Q: What does PBEsol give for TiMoW2Ge8 in Pm?
A: The mean atomic volume is 15.7 A^3/atom.

Q: What does HSE06 give for hexagonal-diamond Ge(11-20) surface in #194 (10.0 Å slab, dangling bonds saturated with H)?
A: The theoretical bandgap energy is 1.72 eV.

Q: What does PBE+D3 give for a cadmium dopant on a sodium site (Cd(Na)) (site 1 of 2) in ordered K0.2Na0.8Cl in #12 (1 in every 12 substituted) (remark: doubtful: it includes the strain energy of another functional's geometry)?
A: The energy of substitution is 3.21 eV.

Q: What does PBEsol give for the (001) surface of Sc2Pt in Pnma (12.4 Å film)?
A: The E_vac − EF is 2.49 eV.

Task: estimate the rVV10 result for a 2D form of C in #166 (3 ML).
Answer: E_vac − EF 4.32 eV
Experimentally, C (graphene, P63/mmc) has a work function of 4.34 eV (monolayer, film).

Q: What does revTPSS give for Yb4S3O in #221 (remark: doubtful: the cell and its end members may not have kept one structure)?
A: The ΔH_mix relative to YbO (Fm-3m) and YbS (Fm-3m) is 228.5 meV per atom.

Task: estimate the PBE result for ordered CdSe0.6Te0.4(100) surface in #44 (thickness t = 6.8 Å).
Answer: average distance from each atom to its closest neighbor 2.668 Å, vertical distance between the film's topmost and bottommost nuclei 5.072 Å and smallest interatomic separation 2.612 Å

Q: What does PBEsol+D3 give for B3 ZnO?
A: The vL (polycrystal) is 5.189 km/s, the transverse elastic wave velocity in the polycrystal is 1.770 km/s and the Debye temperature derived from elastic moduli is 264.1 K.
As measured, ZnO (P63mc) has a transverse speed of sound of 2.73 km/s (303 K) and a Debye temperature of 416 K. As measured, ZnO (hexagonal, point group 6mm, P63mc) has a longitudinal speed of sound of 6400 m/s, or 6.4 km/s (single crystal, extensional mode).